Calculated properties

Within PET-OMAD-S (machine-learned potential), ZrSnO4 (Cmmm) (at 2 GPa) (remark: without LO-TO splitting) is found to have an ω_max(Γ) of 747 1/cm.
V2SiMoC4 (P3m1) (biaxially strained by -1.5% in the (0001) plane, cell otherwise fixed) was studied in DFT (PBEsol) (remark: without LO-TO splitting), where its ω_max(Γ) equals 780 1/cm.
zinc-blende SiGe (uniaxial strain ε = +3.6% along [001]) was studied in DFT (r2SCAN) (remark: without LO-TO splitting), where its ω_max(Γ) equals 408 1/cm. Measurements on Si0.5Ge0.5 (diamond-type random alloy, Fd-3m) find a highest zone-centre phonon of 490 cm⁻¹ (film, 300 K, Raman scattering).
CuPt-type InAlP2 (under biaxial strain of -1% in the (0001) plane) was studied in DFT (PBEsol) (remark: without LO-TO splitting), where its ω_max(Γ) equals 421 1/cm.
Sr7CaN4 (R3m) was studied in HISS (remark: without LO-TO splitting), where its ω_max(Γ) equals 444 1/cm.
Within DFT (PBEsol), Ca2IrNiO6 (I4/m) (remark: without LO-TO splitting) is found to have an ω_max(Γ) of 671 1/cm.
LiIrO2 (R-3m) was studied in BEEF-vdW (remark: without LO-TO splitting), where its ω_max(Γ) equals 466 1/cm.
Zn6HfO8 (Fm-3m) was studied in SevenNet-l3i5 (machine-learned potential) (remark: without LO-TO splitting), where its ω_max(Γ) equals 620 1/cm.
Ba2AuAs (Fm-3m) was studied in DFT (r2SCAN) (remark: without LO-TO splitting), where its ω_max(Γ) equals 102 1/cm.
ZnBi2TiO6 (R3) was studied in DFT (PBEsol) (remark: doubtful: two programs disagree under PBEsol; without LO-TO splitting), where its ω_max(Γ) equals 673 1/cm.
LaZn4Si3 (P4/mmm) was studied in DFT (PBEsol) (remark: without LO-TO splitting), where its ω_max(Γ) equals 444 1/cm.
Within DFT (r2SCAN), lanthanum disulfide (C2/m) (in the LaSe2 lattice) (remark: without LO-TO splitting) is found to have an ω_max(Γ) of 428 1/cm.